Computed values

- LaInO3 (space group P63/mmc), +2.4% biaxial strain in the (0001) plane: M06 calculated direct gap Eg,dir 4.229 eV
- barium monoferrite (BaFe2S4) (space group I4/m): evGW0@r2SCAN calculated direct gap Eg,dir 3.314 eV
- In2GaAl3P6 (space group P31m): TASK calculated direct gap Eg,dir 2.674 eV
- rhombohedral ordered AlAs0.75Sb0.25 (space group #160), in the unit cell of Ga4As3Sb: hybrid DFT (HSE06) calculated direct gap Eg,dir 1.533 eV
- Al4NP2As (space group P-4m2): CAM-B3LYP calculated direct gap Eg,dir 4.551 eV
- monoclinic KNa2POS3 (space group #8), at p = 0.5 GPa: DD-PBE0 calculated direct gap Eg,dir 5.553 eV
- orthorhombic tantala (Ta2O5) (space group #59), under biaxial strain of -3% in the (001) plane, other dimensions fixed: DFT (r2SCAN) calculated direct gap Eg,dir 3.770 eV; vs measured: unstrained Ta2O5 (Amm2): band gap 4.0 eV (powder, diffuse reflectance)
- tetragonal zirconium oxysulfide: SOGGA11-X calculated direct gap Eg,dir 3.413 eV
- rhombohedral ordered In0.5Ga0.5P0.5As0.5 (space group #160), -4.5% (0001) biaxial strain: MS-B86bl (remark: doubtful: the gap is so narrow that the bands may be crossed or inverted) calculated direct gap Eg,dir 0.107 eV
- monoclinic diantimony tetroxide (SbO2) (space group #12): r2SCAN+D3(BJ) calculated direct gap Eg,dir 2.697 eV; vs measured: SbO2 (Pna21): band gap 3.26 eV (powder, UV-vis absorption at room temperature)
- trigonal NaAlS2 (space group #164): GW (G0W0 from HSE06) calculated direct gap Eg,dir 5.125 eV
- tetragonal LaAgOSe (space group #129), under uniaxial strain of +2% in the [001] direction, other dimensions fixed: hybrid DFT (HSE06) calculated direct gap Eg,dir 2.116 eV, E_strain 2.111 meV per atom, uniaxial stress (tension positive) 1.671 GPa
- trigonal ordered In0.125Ga0.875Se0.75S0.25 (space group #156), -1% axial strain in the [11-20] direction: HSE06+D3(BJ) calculated direct gap Eg,dir 1.861 eV, E_strain 0.721 meV per atom, uniaxial stress (tension positive) -0.992 GPa
- beta-vanadium(V) oxide, -1.2% axial strain in the [100] direction: HSEsol calculated direct gap Eg,dir 3.110 eV; vs measured: unstrained V2O5 (Pmmn): smallest direct gap 2.3 eV (powder, diffuse reflectance)
- YScO3 (space group Imma), at 10 GPa: hybrid DFT (HSE06) calculated direct gap Eg,dir 5.445 eV
- anti-Ruddlesden-Popper Ca4P2O: hybrid DFT (HSE06) calculated direct gap Eg,dir 2.345 eV